DFT results

B-niobium(V) oxide | LDA (remark: doubtful: it includes the strain energy of another functional's geometry) | ΔE_f: -3.05 eV per atom [experiment: Nb2O5 (phase not stated): formation enthalpy -1940 kJ/mol (298 K)]
Ag2GaBSSe3 (P1), -1% biaxial strain in the (001) plane | MACE-MPA-0 (machine-learned potential) | average volume per atom: 21.8 Å³ per atom
MgSc2In (P4/mmm) | HSE06 | bulk modulus B: 63 GPa
rocksalt strontia (Fm-3m), +1% uniaxial strain along [110], other dimensions held | HSE06+BSE | ground-state direct-exciton binding energy: 0.432 eV | lowest optically allowed excitonic transition energy: 4.432 eV | refractive index at λ = 589 nm from the Bethe–Salpeter equation: 2.070 [experiment: unstrained SrO (rock-salt, Fm-3m): refractive index 1.87 (at 589 nm)]
BaMg4Ge2Si (P4/mmm) | SevenNet-l3i5 (machine-learned potential) | ΔE_f: -0.35 eV per atom
Y3TiN4 (Cmmm) | r²SCAN+rVV10 (remark: doubtful: it includes the strain energy of another functional's geometry) | ΔE_f: -1.96 eV per atom
Lu2Sc3AgSe8 (R3m) | HSE06 | computed E_gap: 2.28 eV
WTiMo2Te8 (Pmm2) | r²SCAN+rVV10 (remark: doubtful: the cell's symmetry or starting geometry may have kept it from a lower structure; without LO-TO splitting) | highest optical phonon frequency at Γ: 287 cm-1
PbCd2Te3 (Pmn21) | HSE12s | computed E_gap: 1.77 eV
In3Al2AsSb4 (R3m), at 3 GPa | M08-HX | computed minimum vertical band gap: 2.896 eV
SrCaNi2Ag2Si4 (C222) | mBEEF | density of electronic states g(E) within roughly 0.4 eV on either side of the Fermi level: 0.505 states/eV per atom
BeH2 (beryllium hydride) (I-42d), -2.4% uniaxial strain along [100] | PET-OMAD-S+D3(BJ) (machine-learned potential) | average volume per atom: 7.0 Å³ per atom [experiment: unstrained BeH2 (Ibam): volume 8.09 Å³/atom (diffraction)]
HfTiGe2O8 (I-4) | BEEF-vdW | ΔE_f: -2.42 eV per atom
MnAl2 (P4/mmm) | RPA@PBEsol (remark: doubtful: it includes the strain energy of another functional's geometry) | ΔE_f: -0.21 eV per atom
BSi2As (I-42d), at 3 GPa | r²SCAN0 | computed minimum vertical band gap: 1.353 eV
Ti2NbSi2 (P4/mbm) | SevenNet-l3i5 (machine-learned potential) (remark: without LO-TO splitting) | highest optical phonon frequency at Γ: 453 cm-1